1. Cd₄Bi₂O (I4/mmm): MACE-MPA-0 (machine-learned potential) volume 24.1 Å³ per atom
2. InAlBP₃ (Cm), under uniaxial strain of +1.2% in the [010] direction: WC volume 18.5 Å³ per atom
3. famatinite Cu₃SbS₄ (I4̄2m), +0.8% (100) biaxial strain: PET-MAD-S 1.6 (machine-learned potential) volume 19.5 Å³ per atom [experiment: unstrained Cu3SbS4 (I-42m): volume = 19.49 Å³/atom (diffraction)]
4. Ag₂ZnGeS₄ (Pc): PBEsol volume 20.9 Å³ per atom
5. Hf2ZrSeTe5 (P3m1), at 8 GPa: r²SCAN+D3(BJ) volume 25.1 Å³ per atom
6. B2 KH: PBE0 volume 19.5 Å³ per atom [experiment: KH (Fm-3m): volume = 23.15 Å³/atom (diffraction)]
7. HfAg₅ (P4/mmm), +1% (001) biaxial strain: HSE06 volume 18.5 Å³ per atom
8. TaTiAu8 (Cmmm): PET-OMAD-S (machine-learned potential) volume 16.8 Å³ per atom
9. ZrTeHI (R3m): LDA volume 21.8 Å³ per atom
10. CdHgS2 (P-4m2), 2 + 2 superlattice: r²SCAN volume 25.7 Å³ per atom
11. Sc₄PSe₃ (Pm3̄m), -2% (111) biaxial strain: WC volume 18.9 Å³ per atom
12. LaTi₂Al₄ (I4/mmm): HSE06 volume 19.3 Å³ per atom
13. LaNiO₂ (P4/mmm): PBEsol volume 12.6 Å³ per atom
14. Sr₄Cu₂N (I4/mmm): r²SCAN+SOC volume 29.3 Å³ per atom
15. Ta₃Pd₂ (I4/mmm), +1% (001) biaxial strain: PBEsol volume 16.5 Å³ per atom
16. CrTiAs₂ (P3̄m1): SevenNet-0 (machine-learned potential) volume 17.0 Å³ per atom
17. Cd₄Zn₃S₅Te₂ (R3m), +0.5% (0001) biaxial strain: HISS volume 25.3 Å³ per atom
18. ordered MoGe₀.₅Si₁.₅ (Amm2): r²SCAN volume 13.8 Å³ per atom
19. Hf3C2 (R-3m): r²SCAN volume 14.9 Å³ per atom
20. Nb₇Au (P4/mmm), P = 4 GPa: r²SCAN+SOC volume 17.5 Å³ per atom
21. Hf₃Nb₃Pd₂ (Immm): SevenNet-l3i5 (machine-learned potential) volume 18.8 Å³ per atom
22. MgHgZn₂S₄ (R3m), -2.4% (0001) biaxial strain: r²SCAN volume 21.2 Å³ per atom
23. SrS4 (P2/m): HSE06 (remark: doubtful: it relaxed to a cell whose proportions differ from the given one's by over 8%) volume 26.5 Å³ per atom
24. Ga₂AlN₂P (Imm2), +1% (100) biaxial strain: WC volume 14.2 Å³ per atom